Simulation summary

Formula; Symmetry; experiment; Method; Remark; E_f [eV atom⁻¹]
BaCa₂PBi; P4mm; -; r²SCAN; -; -1.2
NaTi₂BiO₆; R3; -; GGA-PBEsol; -; -2.5
LuAlTa₂O₈; Cmmm; -; MACE-MPA-0 (machine-learned potential); -; -3.2
Ca₂HgZnS₄; R3m; -; PET-MAD-S 1.6+D3(BJ) (machine-learned potential); -; -1.4
NaK2AgO2; I4/mmm; -; LDA; doubtful: it includes the strain energy of another functional's geometry; -1.1
Ge9C; R3m; -; r2SCAN+rVV10+SOC; -; 0.3
Zr₃MoRu₂Si₃; Amm2; -; optB86b-vdW; -; -0.9
Sr₃La₄O₉; R3; -; AM05; doubtful: it includes the strain energy of another functional's geometry; -3.0
LiSr2PO; P4/mmm; -; GGA-PBEsol; -; -1.7
Ti₆PdAg; Pm3̄; -; MS2; -; -0.2
CuAl2AsS2; I-4m2; -; r2SCAN+D3(BJ)+SOC; -; -0.8
SbGa₃Se₄Te₂; Cm; -; optB86b-vdW; doubtful: it includes the strain energy of another functional's geometry; -0.3
Nb4S5Se3; P3m1; -; rVV10; -; -1.0
Nb₃Pt₄; I4/mmm; -; LAK; doubtful: it includes the strain energy of another functional's geometry; -0.7
K₄SiGeP₄; I222; -; HSE; -; -0.5
titanite-type CaSi₂O₅; C2/c; CaSi2O5 (P-1): formation enthalpy = -2483 kJ/mol, or -3.217 eV per atom (by high-temperature oxide melt calorimetry); GGA-PBEsol; -; -3.0
FrRuF6; R-3; -; HSE; -; -2.3
YSc₂Ga₂N₅; I4/mmm; -; SOGGA11; -; -0.9
Rb₃WO₃F₃; R3; -; LDA; doubtful: it includes the strain energy of another functional's geometry; -2.8
Ta₂V₃Co; R3̄m; -; LDA; -; -0.2
Zr₂FeIn; P4/mmm; -; r²SCAN; doubtful: it relaxed to a cell whose proportions differ from the given one's by over 8%; -0.2
Pt2PdAl; P4/mbm; -; optB88-vdW; -; -0.7
Ti₄ZrS₅Se₅; P3m1; -; optB88-vdW; doubtful: it includes the strain energy of another functional's geometry; -1.4
RhPSe; P2₁3; -; r²SCAN; -; -0.7
TaNb₃S₈; R3m; -; r²SCAN; doubtful: it includes the strain energy of another functional's geometry; -1.2
TiTaW₂Mo₄; P4/mmm; -; PET-MAD-S 1.6 (machine-learned potential); -; -0.1
Zn₃In₂O₆; R3m; -; GGA-PBEsol; -; -1.5
Mg₂In₂BrCl₅; I4/mmm; -; GGA-PBEsol; -; -1.4
CuCd₂AlS₄; I4̄; -; HSE; -; -0.9
Pb4SSe3; R-3m; -; rev-vdW-DF2; doubtful: it includes the strain energy of another functional's geometry; -0.6
BaRuFeSe₆; P312; -; GGA-PBEsol; -; -0.5
In3Al2As3Sb2; R3m; -; r2SCAN+SOC; -; -0.3